Calculated properties

Within DFT-PBEsol, Zr3Ge3N8 (#44) is found to have a lowest optical phonon frequency at Γ (imaginary shown as negative) of 94.61 cm^-1.
Pb3C2Ge (#156) (-0.75% biaxial strain in the (0001) plane) was studied in DFT-PBE, where its mean atomic volume equals 23 Å³/atom.
HgZnSSe (P3m1) was studied in DFT (LDA), where its mean atomic volume equals 23 Å³/atom.
Within r2SCAN+rVV10, AgRu (#187) is found to have an average DOS within approximately ±0.4 eV of the Fermi level of 1.275 states/eV per atom.
Within DFT-PBE, AuFeOSe (#67) is found to have a unit-cell edge length a of 5.575 Å, a lattice parameter b of 5.588 Å, a lattice parameter c of 8.695 Å, a theoretical density of 8.527 g/cm3 and a mean distance to the closest neighbouring atom of 2.392 Å.
Pb2HfSnO6 (#83) (-2.25% biaxial strain in the (001) plane, other dimensions held) was studied in DFT (LDA), where its calculated direct band gap equals 2.178 eV.
TiCrN2 (#10) was studied in DFT-PBEsol, where its average DOS within approximately ±0.4 eV of the Fermi level equals 0.426 states/eV per atom, its near-EF spin polarization equals 0.30 % and its largest local spin magnetic moment μ_spin equals 2.210 μ_B.
Ni6AlSn2 (#189) was studied in DFT-r2SCAN, where its density of states at the Fermi energy equals 0.581 states/eV per atom.
Within DFT (LDA), wurtzite BeTe (P63mc) (+1.5% uniaxial strain along [11-20]) is found to have a calculated VBM–CBM gap of 1.8 eV. In experiments on unstrained BeTe (F-43m), the band gap is 2.8 eV.
Within DFT (LDA), an ultrathin sheet of ZrSnS4 is found to have a mean distance to the closest neighbouring atom of 2.530 Å, a thickness between the outermost atoms of 2.916 Å, a unit-cell edge length a of 3.601 Å, a lattice parameter b of 6.334 Å and a ⟨dNN⟩ (S site, 3-fold coordination) of 2.552 Å.
WSSe (#164) was studied in PBE+D3(BJ), where its mean atomic volume equals 19 Å³/atom.
MnHgS2 (#156) (on the lattice of CdHgS2) was studied in DFT (LDA) (remark: doubtful), where its average DOS within approximately ±0.2 eV of the Fermi level equals 0.038 states/eV per atom and its near-EF spin polarization equals 43.44 %.
Within DFT-PBEsol, B1 lithium chloride is found to have a unit-cell edge length a of 5.061 Å, a theoretical density of 2.172 g/cm3 and a mean distance to the closest neighbouring atom of 2.530 Å. As measured, it has a = 5.13 Å (rock-salt (B1), 298 K) and a density of 2.07 g/cm³ (theoretical density).
ScVC2 (R-3m) (+2.4% biaxial strain in the (10-10) plane, other dimensions held) was studied in DFT-PBE, where its calculated VBM–CBM gap equals 0.0 eV.
Within WC, CsInTe3 (P21/c) is found to have a calculated direct band gap of 1.066 eV.
Within DFT-PBEsol, Na6CdBr8 (Fm-3m) is found to have a conduction-band effective mass of 0.38 m_0.
CuNiCl4 (#65) (on the lattice of CuFeCl4) was studied in DFT-PBE, where its calculated VBM–CBM gap equals 0.0 eV.
2H-germanium (-1.2% biaxial strain in the (0001) plane) was studied in GFN1-xTB (tight binding), where its mean atomic volume equals 24 Å³/atom. When unstrained Ge (Fd-3m) is measured, the volume is 22.64 Å³/atom (298 K, diffraction).
Within DFT-PBE, Re3Mn3In2C2 (#115) (-4.5% biaxial strain in the (001) plane, other dimensions held) (remark: not the ground state) is found to have an average DOS within approximately ±0.2 eV of the Fermi level of 0.830 states/eV per atom, a near-EF spin polarization of -1.91 % and a largest local spin magnetic moment μ_spin of 1.813 μ_B.
Within GW (G0W0 from PBE), α-quartz SiO2 (P3221) is found to have a calculated VBM–CBM gap of 9.0 eV. In experiments on SiO2 (P3221), the band gap is 9.0 eV (quartz, approximate).
Within DFT-PBE, Nd3MnGa10 (Pmmm) is found to have a heat of formation of -0.5 eV atom⁻¹.
HZO (#166) was studied in rSCAN, where its hole effective mass (harmonic mean over directions) equals 0.717 m_0.
NbFeSb (F-43m) was studied in DFT-PBEsol, where its mean atomic volume equals 17 Å³/atom.
Within DFT-r2SCAN, SnSiO4 (#82) (on the lattice of GeSiO4) (remark: doubtful) is found to have a hole effective mass (harmonic mean over directions) of 3.402 m_0.